r2SCAN+D4 run on 1T-MoS₂ finished: formation energy = -0.70 eV/atom; vs experiment: MoS2 (P63/mmc): formation enthalpy = -275.7 kJ/mol (298 K)
HSE06 hybrid DFT run on Ba2MoO5 (Pnma) finished: calculated band gap = 3.49 eV
r2SCAN+rVV10 run on Al4AsP3 (P63mc), (10-10) surface finished: ionization energy = 5.77 eV
r2SCAN meta-GGA run on full-Heusler AlNbFe₂ (Fm3̄m), (311) facet, spin-restricted finished: surface energy = 3.49 J/m2
r2SCAN meta-GGA run on ScBaGe (P4/nmm) finished: calculated band gap = 0.00 eV
r2SCAN meta-GGA run on Al₂Co₃Mn (P4/mmm) finished: formation energy = -0.39 eV/atom
learned potential, on a structure that it relaxed and DFT didn't run on Ni₂Bi₂La₃O₄ (I4/mmm), (102) facet finished: adsorption energy of O by a learned potential, on a structure that it relaxed and DFT didn't = 0.43 eV, adsorption energy of CO by a learned potential, on a structure that it relaxed and DFT didn't = -1.14 eV, adsorption energy of O less that of CO by a learned potential, on a structure that it relaxed and DFT didn't = 1.57 eV
r2SCAN meta-GGA run on Zr3O3N2 (Cc) finished: formation energy = -2.86 eV/atom
r2SCAN+rVV10 run on SiBrCl (Cmcm), (210) surface finished: surface energy = 0.04 J/m2
r2SCAN meta-GGA run on Ru2B (P63/mmc), (0001) surface finished: work function = 4.25 eV
r2SCAN meta-GGA run on Y₂C₃N₆ (R3̄c) finished: net magnetic moment = 0.00 μB/atom
DD-RSH-CAM with spin-orbit coupling run on CdAl2SnN4 (Pc) finished: calculated band gap = 3.03 eV
r2SCAN meta-GGA run on Pd₃NbTe (Amm2) finished: shear modulus = 32 GPa, Young's modulus = 79 GPa
HSE06 hybrid DFT run on Al₂₃GdSi₆O₄₈ (Pm) finished: calculated band gap = 6.39 eV
DFT-LDA run on Hg₂Ta₃Ti₄B₁₂ (P3̄m1) finished: density = 10.08 g/cm³, energy above competing phases = 75 meV/atom, states at Fermi level = 0.28 per eV per atom
derived from HSE06, and from the study of a defect (r2SCAN, against HSE06's band edges, with one trapped carrier's self-interaction removed) run on Pr3VO7 (P63), Ca on Pr's site (remark: 4f levels left out) finished: distance of the dopant's acceptor level from the nearer band edge = 1.04 eV
the study of adsorption in HSE06 (starting from r2SCAN's structures) run on ordered In₀.₂Al₀.₈ (R3̄m), (001) facet finished: adsorption energy of O by HSE06 = 0.82 eV
r2SCAN meta-GGA run on ZrAg₃O₄ (C2/m) finished: net magnetic moment = 0.00 μB/atom
r2SCAN meta-GGA run on ScRhO3 (R-3) finished: volume = 11.1 Å³/atom
HSE06 hybrid DFT run on CeTh3O8 (Pm-3m) finished: calculated least direct gap = 3.53 eV, calculated band gap with spin-orbit coupling = 3.33 eV
r2SCAN meta-GGA run on Co₃Pa (P6₃/mmc) finished: bulk modulus = 162 GPa
r2SCAN meta-GGA run on SrSi4O9 (P321) finished: volume = 11.2 Å³/atom
r2SCAN meta-GGA run on Ni₃N (Cmmm) finished: net magnetic moment = 0.00 μB/atom
r2SCAN+rVV10 run on Cu₂Cs₃Cl₅ (Pnma) finished: net magnetic moment = 0.00 μB/atom